Computed values

Task: estimate the AK13 result for Ag₁₅Cl₃P₄S₁₆ (space group I4̄3d).
Answer: theoretical energy gap 2.63 eV

Experiment gives C10H4N4S4 (P21/c) at ambient pressure an optical gap of 2.61 eV (powder, diffuse reflectance).
Q: What does HSE06+D3 give for C₁₀H₄N₄S₄ (space group P2₁/c) (at a pressure of 4 GPa)?
A: The theoretical energy gap is 2.16 eV.

Q: What does hybrid DFT (HSE06) give for Cs₂ScSe₄Y (space group P3̄m1) ((112̄0) biaxial strain, ε = +2.4%)?
A: The theoretical energy gap is 2.41 eV.

Q: What does DFT (LDA) give for ScNiBi2 (space group P4/nmm) (at 2 GPa)?
A: The theoretical energy gap is 0.00 eV.

Q: What does DFT (r2SCAN) give for AgBGeS₄ (space group I4̄) (remark: doubtful: two programs disagree under PBEsol)?
A: The theoretical energy gap is 2.21 eV.

Q: What does HSEsol give for ordered Na₀.₅Li₀.₅CaBr₃ (space group R3) (at the lattice parameters of NaLiCa₂Cl₆)?
A: The theoretical energy gap is 6.14 eV.

When unstrained ZrO2 (tetragonal, P42/nmc) is measured, the band gap is 5.8 eV.
Task: estimate the hybrid DFT (HSE06) result for ZrO2 (space group P42/nmc) (+2.25% shear strain between [001] and [110]).
Answer: theoretical energy gap 5.74 eV

Q: What does DFT (r2SCAN) give for La4Rh2Cu3Au (space group Cm)?
A: The theoretical energy gap is 0.00 eV.

Task: estimate the HISS result for CoPt3Ni2Si3 (space group Imm2) (+1% uniaxial strain along [001]).
Answer: theoretical energy gap 0.00 eV

Task: estimate the HSE06+D3 result for C6H6Se4 (space group P21) (at 2 GPa).
Answer: theoretical energy gap 1.50 eV

As measured, WP (Pnma) has a band gap of 0 eV (a metal, no gap).
Q: What does MS1 give for WP (tungsten phosphide) (space group P6₃/mmc)?
A: The theoretical energy gap is 0.00 eV.

Measurements on unstrained B3Cr5 (I4/mcm) find a band gap of 0 eV (metallic, no gap).
Task: estimate the hybrid DFT (HSE06) result for B₃Cr₅ (space group I4/mcm) ((001) biaxial strain, ε = +0.75%).
Answer: theoretical energy gap 0.00 eV